Simulation summary

At the HSE06@PBE level, Ag4ClI3 (P3m1, #156) (+1.5% shear strain between [1-100] and [0001]) shows a theoretical lowest direct bandgap of 2.038 eV.
According to PBE+D3(BJ), Ga3SeS2 (C2/m) has a hole effective mass (harmonic mean over directions) of 0.327 m_0.
At the r2SCAN meta-GGA level, MnFe3B4 (Pm, #6) (-1% biaxial strain in the (001) plane) shows a total magnetic moment per atom of 0.93 Bohr magnetons per atom.
According to GW (G0W0@PBE), TaNbO5 (Pm, #6) (-0.75% uniaxial strain along [100]) has a theoretical lowest direct bandgap of 3.587 eV.
At the DFT (PBEsol) level, TaWCN (R3m) (+3% uniaxial strain along [0001]) shows a volume of 10.8 Å³ per atom.
According to DFT (PBE), ScInGa2O6 (P-3m1, #164) has a B_0 of 173 GPa.
At the DFT (PBEsol) level, SrMgCuBi2 (P3m1, #156) shows a formation energy from the elements of -0.31 eV per atom.
At the SevenNet-0 (machine-learned potential) level, Ca2TiMnO6 (Fm-3m, #225) (remark: not the ground state) shows a lowest zone-centre optic mode frequency (negative when imaginary) of -193.8 cm^-1.
According to PBEsol+D3, MgCdSn2O6 (R3) (+1% biaxial strain in the (0001) plane, other dimensions held) has a hole effective mass (harmonic mean over directions) of 2.209 m_0.
According to DFT (PBE), Ge2Sb2Se5 (Cm, #8) has a formation energy from the elements of -0.21 eV per atom.
At the DFT-LDA level, YScAl2N4 (Pmm2, #25) (-2% biaxial strain in the (001) plane) shows a hole effective mass (harmonic mean over directions) of 0.425 m_0.
According to DFT (PBE), SiSn3Se8 (Cmmm, #65) (at 1 GPa) has a volume of 26.7 Å³ per atom.
At the r2SCAN meta-GGA level, BaCaTi2O6 (P4/mmm, #123) (+4.5% biaxial strain in the (110) plane) shows an E_strain of 51.45 meV per atom and a half-trace of the in-plane stress tensor (compression negative) of 14.33 GPa.
According to revPBE, InAlNSb (Pmm2, #25) has a theoretical bandgap energy of 0.00 eV.
At the WC level, 6H-SiC (P63mc) shows a hole effective mass (harmonic mean over directions) of 0.625 m_0. When it is measured, the hole mass is 1 m_e (6H, p-type, Hall measurements).
At the PET-OMat-S (machine-learned potential) level, GeSi3 (P-4m2, #115) (-4.5% biaxial strain in the (001) plane, other dimensions held) (remark: without LO-TO splitting) shows a top zone-centre optical mode of 527 cm^-1. When Si0.75Ge0.25 (diamond-type random alloy, Fd-3m) is measured, the highest zone-centre phonon is 502 cm⁻¹ (film, 300 K, Raman scattering).
According to PBE+U, Gd4NiGa6Si6 (Im-3m, #229) has a unit-cell edge length a of 8.536 Å.
According to DFT (PBE), W2MoO9 (P-3m1) (remark: doubtful) has a ⟨ε_∞⟩ of 11.12.
According to DFT (PBE), PtCu5Al2 (R-3m, #166) has a formation energy from the elements of -0.27 eV per atom.
At the PBE+rVV10L level, WTiO4 (Cmmm, #65) (+2% uniaxial strain along [010]) shows a theoretical bandgap energy of 0.00 eV.
At the PBE+U level, FeCo3Se8 (R-3, #148) shows a total magnetic moment per atom of 0.41 Bohr magnetons per atom.
At the WC level, C (Ia-3) shows a volume of 5.6 Å³ per atom. When C (Fd-3m) is measured, the volume is 5.67 Å³/atom (diffraction).
At the DFT (PBEsol) level, MnP-type CoAs shows a DOS within ~0.2 eV of E_F of 0.630 states/eV per atom.
According to PBE+D3(BJ), AlBAsSb (R3m) has a stiffness matrix element C13 of 32.59 GPa, a stiffness matrix element C33 of 190.9 GPa, a stiffness matrix element C44 of 45.69 GPa, a Poisson's ratio (Hill) of 0.216, a Vickers hardness (empirical model) of 8.427 GPa and a longitudinal sound speed in the polycrystalline material of 5.718 km s⁻¹.